Calculated properties

HSE06 predicts that SnTi₂Zn (space group I4/mmm) (remark: without LO-TO splitting) has a highest zone-center phonon of 264 cm⁻¹.

PBEsol predicts that CdO₆SeZr (space group P312) has a mean electronic relative permittivity of 4.812 and a long-wavelength refractive index (mean over directions) of 2.194.

HSE06 gives AgRuAu2 (space group I-4m2) a theoretical band gap of 0.00 eV.

rVV10 predicts that Ca2MnI6 (space group P-31m) has a bulk modulus of 17 GPa.

PBEsol predicts that AuClRb₂ (space group R3̄m) has a volume of 37.7 Å³ per atom.

r2SCAN+D3(BJ)+SOC predicts that HfP₂Sc (space group C2/m) has a density of states within about 0.4 eV of the Fermi level of 0.331 states/eV per atom.

v2-sregTM predicts that Ba₃O₂P₂Se₆ (space group P3̄m1) (biaxial ε∥ = +0.75%, (0001) plane) has a theoretical smallest direct gap of 1.251 eV.

LDA predicts that Br₃Rb (space group P1̄) has a volume of 36.6 Å³ per atom.

PET-OMat-S (machine-learned potential) predicts that AsGaO₄ (space group I4̄) has a bulk modulus of 24 GPa.

HSE06 predicts that CuLuSi (space group P6₃mc) has a density of states within about 0.2 eV of the Fermi level of 0.117 states/eV per atom.

PBEsol predicts that GeHf₂Nb₂Si (space group P4mm) (remark: without LO-TO splitting) has a highest zone-center phonon of 374 cm⁻¹.

v2-sregTM predicts that C₂Hf₃ (space group R3m) has a density of states within about 0.2 eV of the Fermi level of 0.587 states/eV per atom.

PBEsol predicts that La₄P₃Se (space group I4/mmm) has a density of states within about 0.2 eV of the Fermi level of 0.261 states/eV per atom, a shear modulus (Hill average) of 46.19 GPa, a Young's modulus (Hill average) of 116.1 GPa, an elastic constant C11 of 189.9 GPa, an elastic constant C12 of 24.55 GPa and an elastic constant C13 of 24.74 GPa.

r2SCAN+D3(BJ) gives Pt₂S₂Se₄Ti (space group Cm) a density of 7.247 g/cm³, a mean distance to the nearest neighbour of 2.433 Å, a lattice constant a of 18.20 Å, a lattice constant b of 3.601 Å, a lattice constant c of 5.719 Å and a β of the conventional cell of 90.16 °.

r2SCAN gives AsBa₃BiOSr (space group Imm2) a hole mass (harmonic mean over directions) of 0.287 m_e, a highest zone-centre vibration of the computed cell of 275.4 cm⁻¹ and an energy of mixing from Sr4AsBiO and Ba4AsBiO in the I4mm structure of -10.52 meV/atom.

PBEsol gives cubic AsB a volume of 13.6 Å³ per atom. Experimentally, AsB (F-43m) has a volume of 13.63 Å³/atom (diffraction).